| Formula | Symmetry | System | Functional | Remark | Result | lab value |
|---|---|---|---|---|---|---|
| trigonal Pb3Si3Sn2 | P3m1 | - | PET-OMAD-S (machine-learned potential) | - | cell volume per atom 28.6 A^3/atom | - |
| double perovskite MgMoO6Sr2 | I4/m | uniaxially strained by +2.4% along [100], zero transverse strain | HSEsol | - | theoretical min. direct gap 3.496 eV | unstrained MgMoO6Sr2 (I4/m): band gap 2.7 eV (powder, diffuse reflectance) |
| trigonal AlGaN2 | P3m1 | biaxially strained by +1.6% in the (0001) plane | PBEsol | - | lowest optical-branch frequency at the BZ center (negative for an imaginary mode) 120.4 cm^-1; orientationally averaged electronic relative permittivity ε_r,∞ 5.212; orientationally averaged refractive index in the long-wavelength limit 2.283; birefringence (n_e − n_o) 0.022 | Al0.5Ga0.5N (alloy, P63mc): electronic permittivity 4.4 (film, in the basal plane, infrared ellipsometry) |
| tetragonal LaReZn2 | P4/mmm | - | PBEsol | doubtful | density of electronic states g(E) within roughly 0.2 eV on either side of the Fermi level 0.559 states/eV per atom | - |
| CoCrCl6 | - | sheet, +4% uniaxial strain along a shortest lattice vector, other dimensions held | LDA | - | largest single-site spin moment (m_max) 2.696 μ_B | - |
| trigonal As3BIn2 | P3m1 | biaxially strained by +1% in the (0001) plane | PBE | - | strain along the (0001) plane normal -0.487 % | - |
| tetragonal Ba2O6SnTi | P4/mmm | - | SevenNet-0 (machine-learned potential) | - | cell volume per atom 13.9 A^3/atom | - |
| hexagonal GeO4Sn | P-6m2 | - | SevenNet-0 (machine-learned potential) | - | heat of formation -1.41 eV per atom | - |
| monoclinic SSe7Sn4 | C2 | keeping the Ge4SSe7 lattice | HSE06@PBE | - | theoretical min. direct gap 2.017 eV | - |
| Ge5Sn3 | P3m1 | - | r2SCAN | - | theoretical energy band gap 0.00 eV | - |
| MgCd2Zn3Se6 | P31m | +2.4% uniaxial strain along [1-100] | PBEsol | - | direction-averaged hole mass m_h (harmonic mean) 0.282 m_0 | - |
| rhombohedral HfO4Sn | R-3m | - | PBE | - | heat of formation -2.38 eV per atom | - |
| monoclinic AuIrMn3Mo3 | Pm | - | PET-OMat-S (machine-learned potential) | - | compression modulus 243 GPa | - |
| InAl2N2As | P3m1 | - | PBEsol | - | cell volume per atom 15.0 A^3/atom | - |
| wurtzite CdTe | P6_3mc | +0.5% uniaxial strain parallel to [1-100] | PET-OMat-S+D3(BJ) (machine-learned potential) | - | elastic strain energy 0.091 meV/atom; uniaxial stress (tension positive) 0.172 GPa | - |
| HgZn3Te4 | P3m1 | - | PBEsol | - | theoretical min. direct gap 0.367 eV | - |